Computed values

PBEsol gives indium aluminum telluride (InAlTe3) (space group R32) an atomic volume of 29.1 Å³/atom. PET-MAD-S 1.6 (machine-learned potential) predicts that SrMgPtGe2 (space group I-4m2) (+0.75% biaxial strain in the (001) plane) has an atomic volume of 20.7 Å³/atom. r2SCANh+SOC gives Hg2 Mg1 Se1 Te2 (space group Imm2) (under 3 GPa pressure) an atomic volume of 30.2 Å³/atom. r2SCAN predicts that zinc sulfide (ZnS) (space group R3m) ((0001) in-plane biaxial strain of +1.5%) has an atomic volume of 20.0 Å³/atom. Experiment gives unstrained ZnS (8-layer polytype, P63mc) a volume of 19.71 Å³/atom (diffraction). PET-OMat-S (machine-learned potential) gives barium silicide (BaSi2) (space group P4332) ((001) in-plane biaxial strain of -1.2%) an atomic volume of 25.6 Å³/atom. Experimentally, unstrained BaSi2 (P-3m1) has a volume of 25.20 Å³/atom (diffraction). PBEsol predicts that Al1 As4 N1 Sb4 (space group I-4) (uniaxially strained by +0.5% along [110]) has an atomic volume of 23.7 Å³/atom. PET-OMat-S (machine-learned potential) predicts that Bi1 Sb3 Sc4 Se4 (space group I4mm) has an atomic volume of 24.7 Å³/atom. r2SCAN predicts that ordered ZnS0.2Te0.8 (space group Imm2) has an atomic volume of 26.6 Å³/atom. AM05 gives RbKPdBr4 (space group Pmmm) an atomic volume of 36.2 Å³/atom. PBEsol gives B5N4As (space group I-4m2) an atomic volume of 7.2 Å³/atom. BEEF-vdW gives Zr2CN4 (space group P-3m1) an atomic volume of 12.8 Å³/atom. r2SCAN gives Cu2CdSiSeTe3 (space group Cm) (-2% uniaxial strain along [100]) an atomic volume of 26.3 Å³/atom. r2SCAN gives As1 Au1 H1 La1 (space group P3m1) an atomic volume of 18.8 Å³/atom. LDA predicts that T′-phase La2CuO4 has an atomic volume of 13.9 Å³/atom. As measured, La2CuO4 (Cmce) has a volume of 13.63 Å³/atom (diffraction). PBEsol predicts that scandium indium nitride (Sc6InN7) (space group I4/mmm) has an atomic volume of 11.4 Å³/atom. r2SCAN predicts that fcc Ca (space group Fm-3m) has an atomic volume of 43.3 Å³/atom. In experiments on it, the volume is 43.63 Å³/atom (299 K, diffraction). vdW-DF gives HfSnPtSe3S3 (space group P1) an atomic volume of 26.3 Å³/atom. LDA gives Al1 C1 N1 Si1 (space group P3m1) ((0001) in-plane biaxial strain of +2.4%) an atomic volume of 10.6 Å³/atom. PBEsol gives intermetallic La4Mg3Ga (space group R-3m) (under 2 GPa pressure) an atomic volume of 27.2 Å³/atom. r2SCAN predicts that intermetallic Cr2In (space group I4/mmm) has an atomic volume of 14.4 Å³/atom. HSE06 gives Sr3Ca3Ag4Zn2 (space group C2/m) an atomic volume of 28.5 Å³/atom. r2SCAN gives intermetallic Ta3RhPt2 (space group P4/mmm) an atomic volume of 16.0 Å³/atom. SevenNet-l3i5 (machine-learned potential) predicts that Sb3 Sc4 Se1 (space group Pm-3m) has an atomic volume of 24.3 Å³/atom. MACE-MPA-0 (machine-learned potential) predicts that Ca1 Ge1 P1 Pd2 (space group I4mm) has an atomic volume of 18.0 Å³/atom.